Computed values

compound; symmetry; system; lab value; method; volume [Å^3/atom]
B-phase VO₂; -; -; volume 11.42 Å³/atom (diffraction); DFT (PBEsol); 11.1
AlB3N4; P-6m2; at 2 GPa; -; r2SCAN+D3(BJ); 10.1
CuFeP; P6̄2m, hexagonal; -; -; DFT (PBE); 12.0
Na₇Cr₅O₁₂; C2/m, monoclinic; -; -; PBE+U; 10.9
ferroelectric orthorhombic ZrO₂; -; biaxial ε_∥ = -1.5%, (001) plane; unstrained ZrO2 (Pca21): volume 11.28 Å³/atom (diffraction); DFT (PBEsol); 11.0
La₂ScGaO₆; Fm3̄m, cubic; -; -; DFT (PBEsol); 12.3
MoSeTe; P6̄m2, hexagonal; biaxial ε_∥ = +1%, (0001) plane; -; PBE+D3(BJ); 22.2
body-centered cubic Na; -; -; volume 37.71 Å³/atom (5 K, diffraction); DFT (PBE); 37.0